Simulation summary

Na₂CdCl₄ (Cmmm, orthorhombic), fixed Na₂CdBr₄ cell / PBEsol / wavenumber of the lowest-lying optical phonon at the Brillouin zone centre (negative if imaginary) 49.19 cm⁻¹ / average high-frequency dielectric constant 2.563 / static refractive index n(0) averaged over directions 1.601
C40 vanadium disilicide, (112̄0)-plane biaxial strain: +2% / r2SCAN / c lattice constant 6.448 angstrom / calculated density 4.591 g/cc / avg. NN distance rNN 2.510 angstrom / smallest first-neighbour distance of silicon 2.501 angstrom / maximum first-shell bond length around silicon 2.710 angstrom / out-of-plane strain normal to (112̄0) -0.641 %; vs measured: unstrained VSi2 (C40, P6422): a = 4.573, c = 6.374 Å (single crystal, single-crystal X-ray diffraction); unstrained VSi2 (CrSi2 type, P6222): density = 4.71 g/cm³ (X-ray density)
Heusler TiCo₂Ga, (001)-plane biaxial strain: +1.5% / PBEsol (remark: without LO-TO splitting) / highest-frequency Γ mode without LO–TO splitting 278 cm⁻¹
La₂CuSi (Fm3̄m, cubic) / MACE-MPA-0 (machine-learned potential) / formation energy -0.39 eV per atom
magnesium monoxide, +1.5% strain applied along the [111] axis / r2SCAN / a-axis lattice constant 4.210 angstrom / calculated density 3.587 g/cc / avg. NN distance rNN 2.105 angstrom / smallest first-neighbour distance of magnesium 2.105 angstrom / maximum first-shell bond length around magnesium 2.105 angstrom / ⟨ε⊥⟩ -0.201 %; vs measured: unstrained MgO (Fm-3m): a = 4.211 Å (diffraction); unstrained MgO (periclase, Fm-3m): density = 3.6 g/cm³ (specific gravity)
SrCdCu₄O₆ (Pmm2, orthorhombic), +3.6% (001) biaxial strain, out-of-plane dimension fixed / PBEsol (remark: without LO-TO splitting) / highest-frequency Γ mode without LO–TO splitting 587 cm⁻¹
Cs₃RbS₂ (P4̄m2, tetragonal), P = 0.5 GPa / r2SCAN / mean atomic volume 42.5 Å3/atom
TaMoPt₄ (Pmmm, orthorhombic) / r2SCAN+SOC / formation energy -0.57 eV per atom
Sr₅Mg (P4/mmm, tetragonal) / PBEsol / elastic constant C33 15.54 GPa / elastic constant C44 12.37 GPa / direction-averaged Drude plasma frequency 2.152 eV / basal-plane Drude plasma energy ħω_p 2.349 eV / (ρλ)_avg over directions 31.67 10⁻¹⁶ Ω m² / ρ0λ within the basal plane 28.06 10⁻¹⁶ Ω m²
Zr₄Cu (I4/mmm, tetragonal) / SG4 / density of states within about 0.2 eV of the Fermi energy 0.818 states/eV per atom
TiTaNb₂ (F4̄3m, cubic), fixed TiTaW₂ cell / rVV10 / density of states within about 0.2 eV of the Fermi energy 1.731 states/eV per atom / average vF 4.245 10⁵ m/s
Sr2LaTaO6 (R-3) / r2SCAN / highest phonon frequency at q = 0 for the cell used in the calculation 777.4 cm⁻¹